Computed values

With DFT (r2SCAN), we obtain for TaNbAs4 (Cm, monoclinic) (+3% uniaxial strain along [001]) a volume of 18.5 Å³ per atom.
With DFT (PBEsol), we obtain for dreyerite (BiVO4) a theoretical band gap of 2.50 eV.
Calculations on Zr2S3Se (Pm, monoclinic) with rVV10 (remark: without LO-TO splitting) yield a top optical phonon of 308 cm⁻¹.
With DFT-LDA, we obtain for YSeI (Pmmn, orthorhombic) (-2% biaxial strain in the (001) plane) a lowest optical phonon at the zone centre (negative if imaginary) of 36.99 cm⁻¹.
With DFT-LDA, we obtain for Tl3TaS4 (I-43m) a theoretical band gap of 2.26 eV. Experiment gives Tl3TaS4 (I-43m) a band gap of 2.7 eV (optical absorption edge).
Calculations on Ga4BAs5 (I-4m2, tetragonal) (+1% uniaxial strain along [100]) with DFT (PBEsol) yield a volume of 20.8 Å³ per atom.
Calculations on La4Se3SAt4 (Cm, monoclinic) with DFT-LDA yield an energy of formation of -1.84 eV per atom.
With DFT (PBEsol), we obtain for Cu6BSn2 (Fm-3m) (remark: doubtful) a density of states within about 0.2 eV of the Fermi level of 0.344 states/eV per atom.